Simulation summary

At the r2SCAN meta-GGA level, rocksalt CdO (at 6 GPa) (remark: doubtful) shows a calculated smallest valence-to-conduction band gap at the same k-point of 1.690 eV. Experiment gives CdO (Fm-3m) at ambient pressure a smallest direct gap of 2.3 eV (approximate).
At the r2SCAN meta-GGA level, Ti₂MoCN₂ in I4/mmm shows a density of electronic states g(E) within roughly 0.2 eV on either side of the Fermi level of 0.395 states/eV per atom, a G_Hill of 187.8 GPa, a VRH-averaged elastic modulus E of 468.5 GPa, an elastic stiffness coefficient c11 of 590.7 GPa, an elastic stiffness coefficient c12 of 240.2 GPa and an elastic stiffness coefficient c13 of 130.4 GPa.
According to DFT (PBEsol), CuAu-ordered GaAlAs₂ in P4̄m2 has a frequency of the lowest Γ-point optical mode (negative values denote imaginary frequencies) of 81.07 cm^-1, a mean phonon thermal conductivity κph at a temperature of 300 K of 34.64 W/(m K), a κL perpendicular to c at 300 K of 36.31 W/(m K), a κL along the c axis at 300 K of 31.30 W/(m K) and a directionally averaged lattice thermal conductivity at 300 K without isotope scattering of 35.08 W/(m K). In experiments on Al0.5Ga0.5As (alloy, F-43m), the thermal conductivity is 11 W/(m K) (alloy).
At the DFT-LDA level, chalcopyrite CdGeP2 in I-42d shows an average volume per atom of 21.6 Å3/atom. As measured, CdGeP2 (I-42d) has a volume of 22.15 Å³/atom (diffraction).
According to PET-OMAD-S (machine-learned potential), CsCl-type RuSi in Pm-3m has a bulk modulus of 250 GPa.
At the PW91 level, ZnTe in F-43m shows a directional harmonic mean hole mass ⟨1/mh*⟩⁻¹ of 0.179 m_0. Experiment gives it a hole mass of 0.6 m_e (zinc blende, single value).
At the DFT-LDA level, cubic BP (+2.4% uniaxial strain along [001]) shows an average volume per atom of 11.5 Å3/atom. In the lab, unstrained BP (F-43m) shows a volume of 11.77 Å³/atom (diffraction).
At the PET-OMAD-S (machine-learned potential) level, Li₄I₃Cl in Pm3̄m shows a formation energy from the elements of -1.42 eV atom⁻¹.
At the PET-OMat-S (machine-learned potential) level, AgCu₂Al in P6̄m2 shows a formation energy from the elements of 0.17 eV atom⁻¹.
According to HSE06@PBE, cubic perovskite CsCdF₃ in Pm3̄m has a calculated Eg of 5.33 eV.
At the r2SCAN meta-GGA level, cubic SiB₆ shows an average volume per atom of 10.1 Å3/atom. In the lab, SiB6 (Pm-3m) shows a volume of 10.06 Å³/atom (diffraction).
At the r2SCAN meta-GGA level, HfZrTi2N4 in P4/mmm shows a formation energy from the elements of -1.88 eV atom⁻¹.
According to WC, Li₂PtCl₆ in Fm3̄m has an electron effective mass m* of 0.50 m_0.
According to DFT-LDA, Cs₂SnBr₄Cl₂ in I4/mmm (remark: doubtful) has a directional harmonic mean hole mass ⟨1/mh*⟩⁻¹ of 1.114 m_0.
At the PET-OMAD-S (machine-learned potential) level, rocksalt CdS shows a θD^el of 298.8 K. Measurements on CdS (P63mc) find a Debye temperature of 216 K (calorimetric, low-temperature limit, T = 0; Mn impurity present).
According to CHGNet 0.3.0 (machine-learned potential), fluorite-type AuGa₂ (-2.4% uniaxial strain along [001]) has an average volume per atom of 19.9 Å3/atom. In experiments on unstrained AuGa2 (Fm-3m), the volume is 18.57 Å³/atom (diffraction).